* SbAl2P3 (P3m1): PBEsol E_f -0.16 eV/atom
* MnTe (Fm-3m): SCAN (remark: not the ground state) magnetization M 2.36 μB/atom
* Hf2Zr3S10 (I4/mmm): PBE mass density 5.191 g/cm³, average nearest-neighbor distance 2.699 Å, a 4.414 Å, c lattice constant 31.24 Å, mean S-site bond distance (CN = 4) 2.704 Å
* Ga3N2As (P3m1), ε_biax = +1% in the (0001) plane: PBEsol computed bandgap 0.00 eV
* PtS (P42/mmc): PBE lowest Γ-point phonon frequency excluding acoustic modes (imaginary reported as negative) 104.2 cm^-1
* AgMnTaO4 (P4322): r2SCAN highest spin moment of any atom 4.550 μB
* Na2LaYO4 (C2/m), under uniaxial strain of -3% in the [100] direction: PBE hole effective mass (harmonic mean over directions) 1.505 m₀, ΔE vs. the undeformed cell 4.038 meV atom⁻¹, uniaxial tensile stress (negative in compression) -2.728 GPa
* GaBP2 (P-4m2): PBE elastic modulus C13 64.58 GPa, elastic modulus C33 216.9 GPa, elastic modulus C44 97.62 GPa, Voigt-Reuss-Hill Poisson ratio ν_VRH 0.199, Vickers hardness H_V from an empirical formula 12.38 GPa, isotropic aggregate V_P 7.657 km/s
* BaCaSn2O6 (P4/mmm): mBJ computed bandgap 2.70 eV
* CuZn4As3 (P-6m2): PET-OMat-S (machine-learned potential) (remark: without LO-TO splitting) highest optical phonon frequency at Γ 195 cm^-1
* AgCoAl (I4mm), +4.5% biaxial strain in the (001) plane, other dimensions held: PBE density of states N(E) averaged over approximately E_F ± 0.2 eV 0.525 states/eV per atom
* BaMnO3 (R3m): PBEsol cell volume per atom 12.5 Å³/atom [experiment: BaMnO3 (P63/mmc): volume 13.03 Å³/atom (diffraction)]
* AlNbC2 (R-3m): PBE (remark: without LO-TO splitting) highest optical phonon frequency at Γ 713 cm^-1
* AuCu3InBi (P-6m2): PET-MAD-S 1.6 (machine-learned potential) E_f 0.21 eV/atom
* ZrGe3O8 (P2/m): rigid-ion Morse (force field) (remark: without LO-TO splitting) highest optical phonon frequency at Γ 969 cm^-1
* Lu2AuAlSe5 (P3m1), at 1 GPa: rev-vdW-DF2 a 3.942 Å, c lattice constant 15.54 Å, mass density 7.694 g/cm³, average nearest-neighbor distance 2.679 Å, minimum first-shell distance around Se 2.602 Å, longest Se bond length in the first coordination shell 2.969 Å